Calculations on Ge2InGaSe5 (P3m1) with rev-vdW-DF2 (remark: doubtful) yield a mean density of states in a window of roughly ±0.2 eV centred on EF of 0.097 states/eV per atom.

With revPBE, we obtain for Co (Fm-3m) a mean density of states in a window of roughly ±0.2 eV centred on EF of 1.207 states/eV per atom, a mean Fermi velocity ⟨vF⟩ of 3.651 10⁵ m/s, a spin polarization ratio near the Fermi energy of -74.58 %, a modulus of rigidity (Hill average) of 94.79 GPa, an isotropic Young's modulus in the Voigt–Reuss–Hill (VRH) scheme of 244.9 GPa and a C11 of 270.3 GPa. Measurements on it find a Young's modulus of 199.7 GPa (β (fcc), 298 K) and a C11 of 225 GPa (298 K). Measurements on Co (P63/mmc) find a shear modulus of 74.82 GPa (polycrystal, 298 K).

Calculations on Ti6GaBSb (P-6) with DFT-r2SCAN yield a mean density of states in a window of roughly ±0.2 eV centred on EF of 0.610 states/eV per atom.

With DFT-r2SCAN, we obtain for TaRu2Al (P4/mmm) a mean density of states in a window of roughly ±0.2 eV centred on EF of 0.212 states/eV per atom and a mean Fermi velocity ⟨vF⟩ of 4.810 10⁵ m/s.

Calculations on Ca2LaCP (P4mm) ((001)-plane biaxial strain: +1.5%) with rev-vdW-DF2 yield a mean density of states in a window of roughly ±0.2 eV centred on EF of 0.110 states/eV per atom.

With LAK, we obtain for Ba2TaSnO6 (P4/mmm) a mean density of states in a window of roughly ±0.2 eV centred on EF of 0.096 states/eV per atom.

With MS2, we obtain for ordered Hf0.5Zr0.5N (P4/mmm) a mean density of states in a window of roughly ±0.2 eV centred on EF of 0.309 states/eV per atom and a mean Fermi velocity ⟨vF⟩ of 10.13 10⁵ m/s.

With DFT-PBEsol, we obtain for Ta2Br (C2/m) (at the lattice parameters of Ta2Cl) a mean density of states in a window of roughly ±0.2 eV centred on EF of 0.606 states/eV per atom and a mean Fermi velocity ⟨vF⟩ of 4.514 10⁵ m/s.